Computed values

Q: What does DFT-LDA give for Mn2InSbO6 (space group R3) (lattice parameters set to Mg2InSbO6 values)?
A: The density of states within about 0.2 eV of the Fermi level is 0.258 states/eV per atom, the spin polarisation near the Fermi level is 94.25 % and the largest spin moment on one atom is 4.427 μB.
As measured, unstrained Mn2InSbO6 (alloy, R3) has an ordered moment of 3.2 μB (for Mn, 2 K, neutron powder diffraction).

Task: estimate the PET-OMAD-S (machine-learned potential) result for Ni2In-type CaH2 (space group P63/mmc) (started as Cmcm).
Answer: volume 10.7 Å³/atom
As measured, CaH2 (Pnma) has a volume of 12.25 Å³/atom (150 K, diffraction).

Task: estimate the DFT (PBEsol) result for NiAs-type SnCu (space group P63/mmc) (+1.5% shear strain between [0001] and [11-20]) (remark: without LO-TO splitting).
Answer: top optical phonon 236 cm-1

Task: estimate the DFT (PBEsol) result for Cd2SnPbGe2P2As2 (space group P1) ((100)-plane biaxial strain: -0.8%).
Answer: lowest optical phonon at the zone centre (negative if imaginary) 29.18 cm⁻¹

Task: estimate the HSE06 hybrid DFT result for Cd2Sn2BiAs3 (space group C2).
Answer: volume 30.5 Å³/atom

Task: estimate the DFT (PBEsol) result for CaPt2Sn (space group P4/mmm).
Answer: density of states within about 0.2 eV of the Fermi level 0.456 states/eV per atom, mean Fermi velocity 6.814 10⁵ m/s, Drude plasma energy (mean over directions) 6.372 eV, Drude plasma energy (in the basal plane) 5.732 eV, Drude plasma energy (along c) 7.491 eV and resistivity times mean free path, ρλ (mean over directions) 10.46 10⁻¹⁶ Ω m²

Q: What does r2SCAN meta-GGA give for VNb2 (space group P-3m1)?
A: The resistivity from phonons at 300 K (in the basal plane) is 40.35 μΩ cm, the resistivity from phonons at 300 K (along c) is 35.82 μΩ cm, the electron-phonon coupling constant λ is 1.523 and the electrons' mean free path at 300 K is 1.572 nm.

Task: estimate the DFT-LDA result for Ta2Ir (space group I4/mmm) (lattice parameters set to Zr2Ir values).
Answer: density of states within about 0.2 eV of the Fermi level 1.145 states/eV per atom and mean Fermi velocity 3.756 10⁵ m/s

Task: estimate the HSE06+D3 result for GaCl3 (gallium trichloride) (space group P-1).
Answer: theoretical band gap 5.80 eV

Q: What does r2SCAN meta-GGA give for Cu2ZnGeTeSe3 (space group P1)?
A: The highest zone-centre vibration of the computed cell is 246.9 cm⁻¹ and the energy of mixing from Cu2ZnGeTe4 and Cu2ZnGeSe4 in the I-4 structure is 12.95 meV/atom.

Task: estimate the PET-OMat-S (machine-learned potential) result for Heusler ScCo2Sn ((001)-plane biaxial strain: +1.5%) (remark: without LO-TO splitting).
Answer: top optical phonon 262 cm-1

Q: What does r2SCAN+SOC give for ScZrV2Bi2 (space group I4mm)?
A: The density of states within about 0.2 eV of the Fermi level is 0.683 states/eV per atom.